Calculated properties

At the r²SCAN+rVV10 level, YSbTe in P4/nmm, no. 129 shows a volume of 27.9 A^3/atom. According to r2SCAN, CsRu₂As₂ in I4/mmm, no. 139 has a volume of 24.4 A^3/atom. According to r²SCAN+rVV10, Na₂CaPdBi₄ in P4/nmm, no. 129 has a volume of 26.7 A^3/atom. At the r²SCAN+rVV10 level, mercury(II) iodide in P6₃mc, no. 186 shows a volume of 40.0 A^3/atom. Measurements on HgI2 (P42/nmc) find a volume of 39.46 Å³/atom (diffraction). According to r2SCAN, La₄Al in I4/m, no. 87 has a volume of 31.8 A^3/atom. According to r²SCAN+rVV10, LiCuZrS₃ in Cmcm, no. 63 has a volume of 17.9 A^3/atom. At the r2SCAN level, ScVB₄ in Immm, no. 71 shows a volume of 8.8 A^3/atom. According to r2SCAN, rubidium hexafluoroplatinate(IV) in P3̄m1, no. 164 has a volume of 16.2 A^3/atom. At the r2SCAN level, RaPt in P6₃/mmc, no. 194 shows a volume of 32.5 A^3/atom. At the r2SCAN level, NbH in Fm-3m shows a volume of 10.0 A^3/atom. According to r2SCAN, Ni4Ga3 in R-3 has a volume of 11.7 A^3/atom. At the r2SCAN level, protactinium dioxide in Fm3̄m, no. 225 shows a volume of 13.4 A^3/atom. In experiments on it, the volume is 14.00 Å³/atom (diffraction). At the rev-vdW-DF2 level, tungsten diiodide dioxide in I4/mmm, no. 139 shows a volume of 24.7 A^3/atom. According to r2SCAN, Sr₂Mg₃Hg in R3̄m, no. 166 has a volume of 29.4 A^3/atom. At the PBEsol level, LiSnSb in F-43m shows a volume of 23.4 A^3/atom. At the HSE06 level, TlBaInF₆ in F4̄3m, no. 216 shows a volume of 17.5 A^3/atom. At the r²SCAN+rVV10 level, KTaNbO₅ in Amm2, no. 38 shows a volume of 12.4 A^3/atom. According to r²SCAN+U, lithium hexafluoroferrate(III) in C2, no. 5 has a volume of 10.2 A^3/atom. At the r2SCAN level, RuCuGa₂ in P4/mmm, no. 123 shows a volume of 13.4 A^3/atom. According to HSE06, gallium antimonate in Pmc2₁, no. 26 has a volume of 11.7 A^3/atom. According to r2SCAN, Pb₂(BO₃)F in R3, no. 146 has a volume of 15.5 A^3/atom. In the lab, Pb2(BO3)F (P63/m) shows a volume of 15.75 Å³/atom (296 K, diffraction). According to r2SCAN, NaCaCu₂As₂ in P3̄m1, no. 164 has a volume of 20.2 A^3/atom. According to r2SCAN, Hf₃Al₂ in P4₂/mnm, no. 136 has a volume of 19.6 A^3/atom. At the r²SCAN+rVV10 level, BTeO3F in R3 shows a volume of 13.1 A^3/atom.